Benchmark for BaTm2Te4 (Pnma)

Volume. Calculations give 34.26 Å³/atom with r2SCAN+rVV10 and 34.9 Å³/atom with r²SCAN. In the lab it is 34.16 Å³/atom (diffraction).